Computed values

According to GGA-PBEsol, In2Al2PSb3 in R3m (-3% biaxial strain in the (0001) plane, other dimensions held) (remark: without LO-TO splitting) has a top zone-centre optical mode of 423 cm-1.

According to r²SCAN+D3(BJ), CsTiO6Cl in P312 (remark: without LO-TO splitting) has a top zone-centre optical mode of 771 cm-1.

At the BEEF-vdW level, TiPtZnIn in F-43m (on the lattice of TiNiZnIn) (remark: without LO-TO splitting) shows a top zone-centre optical mode of 217 cm-1.

At the r²SCAN level, V5Pd in Cmmm (remark: without LO-TO splitting) shows a top zone-centre optical mode of 292 cm-1.

At the HSE level, Li2Ga in Cmcm (remark: without LO-TO splitting) shows a top zone-centre optical mode of 413 cm-1.

According to DFT-LDA, CdCaTe2 in P4/mmm (remark: without LO-TO splitting) has a top zone-centre optical mode of 196 cm-1.

According to optPBE-vdW, orthorhombic copper(II) telluride (remark: without LO-TO splitting) has a top zone-centre optical mode of 194 cm-1.

At the GGA-PBEsol level, CuSnPTe in R3m (at the lattice parameters of CuSnAsTe) (remark: without LO-TO splitting) shows a top zone-centre optical mode of 314 cm-1.

At the rev-vdW-DF2 level, AuGaSe2 in P-4m2 (remark: without LO-TO splitting) shows a top zone-centre optical mode of 236 cm-1.

At the SG4 level, MoPt2-type VPt2 ((010) plane strained biaxially by -2.25%) (remark: without LO-TO splitting) shows a top zone-centre optical mode of 239 cm-1.

At the r²SCAN level, Hg3Zn2Al in Cmmm (remark: without LO-TO splitting) shows a top zone-centre optical mode of 166 cm-1.

At the r²SCAN+D3(BJ) level, TaTi2S5Se in P3m1 (remark: without LO-TO splitting) shows a top zone-centre optical mode of 400 cm-1.

According to GGA-PBEsol, ordered Ge0.5Sn0.5S2 in I-4 (remark: without LO-TO splitting) has a top zone-centre optical mode of 385 cm-1.

At the PET-OMat-S (machine-learned potential) level, Mo3Pt in P2/m (remark: without LO-TO splitting) shows a top zone-centre optical mode of 219 cm-1.

According to MACE-MPA-0 (machine-learned potential), KLaSi2O6 in Fm-3m (remark: without LO-TO splitting) has a top zone-centre optical mode of 792 cm-1.

According to MACE-MPA-0 (machine-learned potential), Ni4CuAgAl6 in C2/m (remark: without LO-TO splitting) has a top zone-centre optical mode of 372 cm-1.

According to r²SCAN+D3(BJ), In3AsS2Se4 in Cm (at the lattice parameters of Sb3AsS2Se4) (remark: without LO-TO splitting) has a top zone-centre optical mode of 257 cm-1.

At the r²SCAN level, Cr2CoAl3 in P4/mmm (remark: not the ground state; without LO-TO splitting) shows a top zone-centre optical mode of 382 cm-1.

According to GGA-PBEsol, Sc2AsSe in P4/mmm (remark: without LO-TO splitting) has a top zone-centre optical mode of 260 cm-1.

At the HSE level, BaSr2S3 in Immm (remark: without LO-TO splitting) shows a top zone-centre optical mode of 221 cm-1.

At the r²SCAN level, SrAgGe3 in I4mm (remark: without LO-TO splitting) shows a top zone-centre optical mode of 208 cm-1.

At the r²SCAN level, MnAu5 in P-62m (under 6 GPa) (remark: without LO-TO splitting) shows a top zone-centre optical mode of 178 cm-1.

At the GGA-PBEsol level, Pb2Zn2Se3Te in R3m (at the lattice parameters of Cd2Zn2Se3Te) (remark: without LO-TO splitting) shows a top zone-centre optical mode of 256 cm-1.

According to GGA-PBEsol, In2Al2N3P in Cm (uniaxial strain ∥ [001]: +0.5%) (remark: without LO-TO splitting) has a top zone-centre optical mode of 669 cm-1.

At the r²SCAN+rVV10 level, Ti2SnS5Se in P3m1 (remark: without LO-TO splitting) shows a top zone-centre optical mode of 383 cm-1.

According to r²SCAN+D3(BJ), Hf2S2SeTe in P3m1 (remark: without LO-TO splitting) has a top zone-centre optical mode of 313 cm-1.

According to r²SCAN, MnCo2Sn in Fm-3m (+1.5% uniaxial strain along [110]) (remark: without LO-TO splitting) has a top zone-centre optical mode of 252 cm-1.

According to PET-MAD-S 1.6+D3(BJ) (machine-learned potential), SrRu2O6 in P-31m (-4.5% biaxial strain in the (0001) plane) (remark: without LO-TO splitting) has a top zone-centre optical mode of 604 cm-1. In the lab, unstrained SrRu2O6 (layered hexagonal, Ru honeycomb, P-31m) shows a highest zone-centre phonon of 632.5 cm⁻¹ (powder, 300 K, polarized Raman).

According to GGA-PBEsol, Mg2CdZn3O6 in P3m1 (+1.6% biaxial (10-10) strain at constant perpendicular cell length) (remark: without LO-TO splitting) has a top zone-centre optical mode of 584 cm-1.

At the EAM (force field) level, Zr2Fe2Al in Immm (uniaxial strain ∥ [100]: -1.5%) (remark: without LO-TO splitting) shows a top zone-centre optical mode of 365 cm-1.

According to DFT-LDA, FeB-type titanium monosilicide ((001) plane strained biaxially by +1%) (remark: without LO-TO splitting) has a top zone-centre optical mode of 452 cm-1.

At the PET-OMAD-S (machine-learned potential) level, GeSn6C in P3m1 (remark: without LO-TO splitting) shows a top zone-centre optical mode of 501 cm-1.